r2SCAN predicts that post-perovskite iron sesquioxide (+1.2% biaxial strain in the (010) plane) has a cell parameter a of 2.867 Å, a lattice parameter b of 9.328 Å, a cell length c of 7.293 Å, a mass density of 5.438 g/cc, a ⟨d_NN⟩ of 2.008 Å and a shortest O nearest-neighbour distance of 2.000 Å. In the lab, unstrained Fe2O3 (haematite, R-3c) shows a density of 5.3 g/cm³ (specific gravity).

r2SCAN predicts that CaAu5Si2 (Immm) (+0.5% uniaxial strain along [010]) has a cell parameter a of 4.252 Å, a lattice parameter b of 7.172 Å, a cell length c of 9.997 Å, a mass density of 11.78 g/cc, a ⟨d_NN⟩ of 2.510 Å and a shortest Ca nearest-neighbour distance of 3.308 Å.

PBEsol predicts that Pt3Mn4 (R3) (at 15 GPa) (remark: not the ground state; doubtful: the cells may be in different spin or electronic states, so their differences needn't come from the stated change) has a cell parameter a of 6.779 Å, a cell length c of 6.305 Å, a mass density of 15.98 g/cc, a ⟨d_NN⟩ of 2.437 Å, a shortest Pt nearest-neighbour distance of 2.499 Å and a longest Pt bond length in the first coordination shell of 2.720 Å.

HSE06 gives anticotunnite lithia (+1.5% uniaxial strain along [001]) a cell parameter a of 5.030 Å, a lattice parameter b of 3.080 Å, a cell length c of 5.901 Å, a mass density of 2.171 g/cc, a ⟨d_NN⟩ of 1.948 Å and a shortest O nearest-neighbour distance of 1.948 Å. Experimentally, unstrained Li2O (CaF2 type, Fm-3m) has a density of 2.013 g/cm³.

r2SCAN+D3(BJ) predicts that C4H4GaI3N2 (P-1) has a cell parameter a of 7.194 Å, a lattice parameter b of 9.364 Å, a cell length c of 9.433 Å, a mass density of 3.231 g/cc, a ⟨d_NN⟩ of 1.496 Å and a shortest C nearest-neighbour distance of 1.082 Å. Experiment gives it a = 7.149, b = 9.399, c = 9.517 Å (single crystal, 123 K, single-crystal X-ray diffraction, on the paper's own axes).

r2SCAN+D3(BJ) predicts that ordered Hf0.75Zr0.25Se0.75Te1.25 (P3m1) (at 3 GPa) has a cell parameter a of 3.816 Å, a cell length c of 25.14 Å, a mass density of 7.863 g/cc and a ⟨d_NN⟩ of 2.752 Å.

r2SCAN+rVV10 predicts that NbW3Se5Te3 (P3m1) (+1.5% uniaxial strain along [0001]) has a cell parameter a of 3.422 Å, a cell length c of 27.36 Å, a mass density of 8.512 g/cc, a ⟨d_NN⟩ of 2.601 Å, a shortest Se nearest-neighbour distance of 2.547 Å and a longest Se bond length in the first coordination shell of 2.569 Å.

r2SCAN predicts that Sr2Pd4As3 (I-4m2) (at 6 GPa) has a cell parameter a of 4.250 Å, a cell length c of 19.65 Å, a mass density of 7.728 g/cc, a ⟨d_NN⟩ of 2.608 Å, a shortest As nearest-neighbour distance of 2.371 Å and a longest As bond length in the first coordination shell of 2.871 Å.

HSE06 gives ZnGaF5 (Immm) (+3% uniaxial strain along [100]) a cell parameter a of 3.823 Å, a lattice parameter b of 6.269 Å, a cell length c of 7.555 Å, a mass density of 4.220 g/cc, a ⟨d_NN⟩ of 1.886 Å and a shortest F nearest-neighbour distance of 1.879 Å.

r2SCAN gives ordered Zn0.6Hg0.4S0.8Te0.2 (Imm2) (-1.6% biaxial strain in the (001) plane) a cell parameter a of 3.965 Å, a lattice parameter b of 4.003 Å, a cell length c of 29.47 Å, a mass density of 6.058 g/cc, a ⟨d_NN⟩ of 2.419 Å and a shortest Te nearest-neighbour distance of 2.585 Å.

r2SCAN gives V3GaO8 (Cm) (spins ferromagnetic) a cell parameter a of 11.95 Å, a lattice parameter b of 3.681 Å, a cell length c of 6.420 Å, a mass density of 4.307 g/cc, a ⟨d_NN⟩ of 1.791 Å and an angle between the a and c axes of the conventional cell of 106.9 °.

HSE06+D3 predicts that MgV2O2F8 (C2/m) (+2% biaxial strain in the (001) plane) has a cell parameter a of 8.692 Å, a lattice parameter b of 6.538 Å, a cell length c of 7.550 Å, a mass density of 2.711 g/cc, a ⟨d_NN⟩ of 1.755 Å and a shortest O nearest-neighbour distance of 1.544 Å.